Calculated properties

Within PBEsol, wurtzite SiGe (P63mc) is found to have a calculated smallest direct gap of 0.409 eV.
monoclinic H<sub>4</sub>SnN<sub>2</sub>F<sub>2</sub> (C2/m) (+2.25% shear strain between [001] and [010]) was studied in GW (G0W0 from PBE), where its calculated smallest direct gap equals 5.629 eV.
Sc5InN6 (C2/m) (+1% biaxial strain in the (100) plane, other dimensions held) was studied in r²SCAN, where its calculated smallest direct gap equals 1.673 eV.
B4 MgO (-2% biaxial strain in the (10-10) plane) was studied in LDA, where its calculated smallest direct gap equals 3.336 eV. When unstrained MgO (Fm-3m) is measured, the band gap is 7.8 eV (direct).
trigonal Zn<sub>2</sub>MgO<sub>3</sub> (P3m1) (+0.75% biaxial strain in the (0001) plane) was studied in PBEsol, where its calculated smallest direct gap equals 1.147 eV. In experiments on Zn2MgO3 (alloy, P63mc), the band gap is 3.99 eV (film, optical transmission).
matlockite PbFCl (-3% biaxial strain in the (100) plane, other dimensions held) was studied in PBEsol, where its calculated smallest direct gap equals 3.401 eV. When unstrained PbFCl (P4/nmm) is measured, the optical gap is 4.59 eV (single crystal, transmission edge).
zinc-blende GaP was studied in PBE+D3(BJ), where its calculated smallest direct gap equals 1.724 eV. Experimentally, it has a smallest direct gap of 2.77 eV (298 K, spectroscopic ellipsometry).
wurtzite AlN (-2.25% uniaxial strain along [11-20]) was studied in GW (G0W0 from PBE), where its calculated smallest direct gap equals 5.675 eV. Measurements on unstrained AlN (P63mc) find a band gap of 6.0 eV (direct).
GaPO4 (I-4) was studied in PBE, where its calculated smallest direct gap equals 4.765 eV. When GaPO4 (P3121) is measured, the band gap is 7.1 eV.
Within PBE0@PBE, HfZrSi2O8 (I-4m2) (+3% biaxial strain in the (001) plane, other dimensions held) is found to have a calculated smallest direct gap of 7.862 eV.
Within PBE0@PBE, stishovite (SiO<sub>2</sub>) (P4<sub>2</sub>/mnm) is found to have a calculated smallest direct gap of 8.588 eV. When it is measured, the optical gap is 8.75 eV (single crystal, 290 K, optical absorption threshold).
Within GW (G0W0 from PBE), trigonal AlGaBN<sub>3</sub> (P3m1) (at 12 GPa) is found to have a calculated smallest direct gap of 5.174 eV.
orthorhombic Ga<sub>3</sub>P<sub>2</sub>N (Cmc2<sub>1</sub>) (+0.8% uniaxial strain along [001]) was studied in vdW-DF-cx, where its calculated smallest direct gap equals 1.395 eV.
monoclinic AlGa<sub>4</sub>P<sub>3</sub>As<sub>2</sub> (Cm) was studied in HSE06@PBE, where its calculated smallest direct gap equals 2.310 eV.
Within PBEsol, rhombohedral SnZnO<sub>3</sub> (R32) (at 5 GPa) is found to have a calculated smallest direct gap of 1.372 eV. In the lab, SnZnO3 (R-3) at ambient pressure shows a band gap of 3.7 eV (powder, optical absorption).
triclinic LaB<sub>2</sub>O<sub>4</sub>Cl (P-1) (at 4 GPa) was studied in HSE06@PBE, where its calculated smallest direct gap equals 7.731 eV.
cubic HfSiO<sub>4</sub> (F-43m) was studied in LDA, where its calculated smallest direct gap equals 4.739 eV.
rhombohedral Al<sub>4</sub>GaP<sub>4</sub>As (R3m) (at 6 GPa) was studied in HSE06+D3(BJ), where its calculated smallest direct gap equals 3.004 eV.
cubic PbCdCs<sub>2</sub>Br<sub>6</sub> (Fm-3m) was studied in HSE06, where its calculated smallest direct gap equals 3.500 eV.
orthorhombic NbBiO<sub>4</sub> (Cmmm) was studied in PBE0@PBE, where its calculated smallest direct gap equals 3.487 eV. As measured, NbBiO4 (P-1) has an optical gap of 3.36 eV (at an unstated temperature, by diffuse reflectance, on a polycrystal).
cubic SrF<sub>2</sub> (-2% biaxial strain in the (110) plane) was studied in HSE06@PBE, where its calculated smallest direct gap equals 9.246 eV.
monoclinic Cs<sub>2</sub>ClBr (C2/m) (+1.6% biaxial strain in the (001) plane) was studied in HSE06@PBE, where its calculated smallest direct gap equals 5.509 eV.
monoclinic SnSi<sub>7</sub>C<sub>8</sub> (Cm) (+3% shear strain between [001] and [010]) was studied in HSE06@PBE, where its calculated smallest direct gap equals 2.604 eV.
InGaN2 (P3m1) (on the lattice of InAlN2) was studied in LDA, where its calculated smallest direct gap equals 0.470 eV. When In0.5Ga0.5N (alloy, wurtzite, P63mc) is measured, the band gap is 1.75 eV (film, 295 K, optical absorption).
cristobalite-type GeO<sub>2</sub> (P4<sub>1</sub>2<sub>1</sub>2) was studied in r²SCAN, where its calculated smallest direct gap equals 4.087 eV. As measured, GeO2 (rutile, P42/mnm) has a band gap of 4.68 eV (10 K, optical absorption).
Within HSE06@PBE, Na3AgS2 (Ibam) is found to have a calculated smallest direct gap of 3.658 eV.
Within HSE06@PBE, monoclinic GaIn<sub>3</sub>Te<sub>4</sub> (Cm) is found to have a calculated smallest direct gap of 0.246 eV.
monoclinic GaAlO3 (C2/m) (-3% biaxial strain in the (001) plane, other dimensions held) was studied in PBE0@PBE, where its calculated smallest direct gap equals 6.749 eV. When GaAlO3 (alloy, R-3c) is measured, the band gap is 6.45 eV (film, XPS energy-loss onset).
monoclinic TiSi<sub>3</sub>O<sub>8</sub> (C2/m) was studied in LDA, where its calculated smallest direct gap equals 1.617 eV.
hexagonal AgRb<sub>5</sub>Te<sub>3</sub> (P-62m) was studied in HSE06@PBE, where its calculated smallest direct gap equals 1.870 eV.
Within PBE+D3, trigonal Cd<sub>6</sub>Te<sub>5</sub>Se (P31m) (+1.6% biaxial strain in the (0001) plane) is found to have a calculated smallest direct gap of 0.502 eV.
trigonal Mg<sub>2</sub>GeO<sub>4</sub> (P-3m1) (+0.8% uniaxial strain along [11-20]) was studied in r²SCAN, where its calculated smallest direct gap equals 4.217 eV. Measurements on Mg2GeO4 (spinel, Fd-3m) find an optical gap of 5.1 eV (film, spectroscopic ellipsometry).